ilmenite-type NaNbO3 (R-3) by GGA-PBEsol => unit-cell edge length a 5.331 Å, c lattice constant 15.61 Å [observed: a = 5.335, c = 15.611 Å (diffraction)]
Al, (111) slab, roughly 12 Å in thickness, outermost Al sites occupied by Sb by revPBE (remark: doubtful: the k-mesh, or the interpolation on it, may be too coarse) => near-Fermi-level density of states (DOS, window half-width ≈ 0.2 eV) 0.411 states/eV per atom